{"formula": "In2CS", "sg": "R3m", "xc": "PET-MAD-S 1.6 (machine-learned potential)", "c44 [GPa]": 18.45}
{"formula": "hcp Fe", "sg": "P63/mmc", "xc": "PET-OMat-S (machine-learned potential)", "c44 [GPa]": 107.8}
{"formula": "Sc2AlN3", "sg": "P-3m1", "xc": "PET-MAD-S 1.6 (machine-learned potential)", "c44 [GPa]": 156.1}
{"formula": "wurtzite HgTe", "case": "using the CdTe cell parameters", "xc": "PBEsol", "remark": "doubtful", "c44 [GPa]": 11.05, "Hill-averaged Poisson ratio": 0.370, "polycrystalline longitudinal sound velocity [km/s]": 2.768, "v_t (polycrystal) [km/s]": 1.259, "Debye temperature from elastic constants [K]": 130.1, "experiment": "unstrained HgTe (F-43m): Poisson's ratio = 0.344 (isotropic average of measured elastic constants), longitudinal speed of sound = 2.76 km/s (298 K); unstrained HgTe (zinc blende, F-43m): Debye temperature = 142 K (from elastic constants)"}